Simulation summary

Crystal  Symmetry  Case  Theory  Remark  Volume [Å³/atom]  experiment
Au₂Zn₃Ga₃  No. 155  -  SG4  -  15.6  -
Nb₃Ru₅Cu₄  No. 47  -  r²SCAN+rVV10  -  13.7  -
FeCuGa₂  No. 123  -  r²SCAN  doubtful: it relaxed to a cell whose proportions differ from the given one's by over 8%  13.1  -
Cr₃Al₂B₂  No. 65  -  PET-OMat-S (machine-learned potential)  not the ground state  10.7  -
Ba4PbSeI2  P2/m  -  LAK  -  46.1  -
MgCeNi2P2  P-3m1  -  r²SCAN+rVV10  -  15.4  -
C₅BCl₂MnO₅  No. 43  pressure: 1 GPa  SevenNet-0+D3(BJ) (machine-learned potential)  -  15.7  C5BCl2MnO5 (Fdd2) at ambient pressure: volume 17.30 Å³/atom (173 K, diffraction)
SiGeS4  I-4  -3% biaxial strain in the (100) plane  HSE06  -  22.4  -
CsRbNaAs  No. 186  pressure: 4 GPa  PET-OMAD-S (machine-learned potential)  -  30.4  -
ordered ScTa₀.₅Nb₀.₅O₄  No. 30  +1.2% (001) biaxial strain  r²SCAN  -  11.7  -
Ca2BiTlS5  Cmc21  at 6 GPa  r²SCAN  -  21.7  -
ordered PbS₀.₂₅Se₀.₇₅  No. 166  -  r²SCAN  -  28.7  -